Computed values

Ti3Au3C2(0001) slab (R-3m) by the study of adsorption in HSE06+D4 (starting from r2SCAN's structures) (remark: on one of two sides that nearly tie) => O* adsorption energy ΔE_ads (hybrid DFT, HSE06+D4) 2.94 eV
Co3AuGa2 (Pmma) by r²SCAN => shear modulus 51 GPa, E 139 GPa
In2S3 (Ia-3) by r2SCAN+rVV10 => net magnetization 0.0 μ_B/atom
Tl2ZrO3 (Pnma) by r²SCAN => atomic volume 22 Å³/atom
K2Y2Se3 (R-3m) by r2SCAN+rVV10 => shear modulus 9 GPa, E 23 GPa
α-MoO3 (Pnma) by r2SCAN+rVV10 => atomic volume 12 Å³/atom; vs lab value: volume = 12.69 Å³/atom (diffraction)
BaPtGe (P-6m2) by r²SCAN => shear modulus 18.9 GPa, E 51.9 GPa
H2SiCO (Cmc2_1), gap: G0W0, wavelength: 193, thickness: 500 by an independent-particle absorption spectrum (r2SCAN+rVV10, shifted to G0W0's gap) => calculated energy of the absorption threshold above the fundamental gap 0.49 eV, real refractive index (193 nm) 1.80, double refraction for 193 nm light 0.184
BaGe (I4_1/amd) by r2SCAN+rVV10 => atomic volume 33 Å³/atom; vs lab value: BaGe (Cmcm): volume = 32.45 Å³/atom (diffraction)
La4YON4(310) slab (I4/m) by r2SCAN+rVV10 => E_surf 1.0 J m⁻²
Os2GeSi2 (Pbcn) by PBEsol => shear modulus 130 GPa, E 327 GPa
Rb6CuZnNb3Te12 (P-1) by r2SCAN+rVV10 => ΔEf -0.8 eV per atom
V4Cd2C3 (P-3m1) by r²SCAN => ΔEf -0.4 eV per atom
Lu3C2 (C2/m), (30-1) surface by r²SCAN => work function φ 3.3 eV
Lu6MgPt7 (R-3), (41-50) surface by r²SCAN => E_surf 1.3 J m⁻²
BiMgSbO6(110) slab (P-42_1m) by band alignment in G0W0 (on r2SCAN's bands) => IP (G0W0, most stable surface) 9.13 eV, electron affinity χ at the G_0W_0 level 7.09 eV
TaSi2N4 (P-6m2) by r²SCAN => calculated Eg 0.0 eV
La4Si3 (I-43d) by r2SCAN+rVV10 => atomic volume 29 Å³/atom
Zr9Be8PbSi8Bi (P3m1) by PBEsol => shear modulus 82 GPa, E 201 GPa
ordered Ba0.5Sr0.5Bi3 (P4/mmm) by r2SCAN+rVV10 => net magnetization 0.0 μ_B/atom
Sm9Si2As8 (R-3m) by r²SCAN => ΔEf -1.6 eV per atom
ordered TiTa0.5Nb0.5C2 (I-4m2) by PBEsol => atomic volume 10 Å³/atom
Cr4O3(AsO4)2 (P-1) by r²SCAN => shear modulus 87 GPa, E 219 GPa
ordered ZnSn0.5Si0.5N2 (Pmn2_1) by HSE06 => net magnetization 0.0 μ_B/atom
AgMgZnAlTe4 (I-4) by r2SCAN+rVV10 => ΔEf -0.6 eV per atom
Li3Ta8Ir8Ga3Sn5 (R3m) by r²SCAN => atomic volume 17 Å³/atom
B2O3-II by HSEsol => calculated Eg^dir 10.88 eV, calculated density 3.16 g/cm³, E_compound − E_competing phases -1827 meV per atom; vs lab value: density = 3.11 g/cm³ (B2O3-II)
SrCa2B12O21 (Pmn2_1) by r²SCAN => ΔEf -2.8 eV per atom
La6GaTe5 (P-3m1) by r2SCAN+D4 (remark: the magnetic order is undecided) => net magnetization 0.0 μ_B/atom
Fe8SnSe18 (Pnnm) by r2SCAN+rVV10 => calculated Eg 0.0 eV
Sr5Sc12TeSe24 (P-1) by HSEsol => net magnetization 0.0 μ_B/atom
Ga16Al15Si2As31 (Cm) by r2SCANh => ΔEf -0.5 eV per atom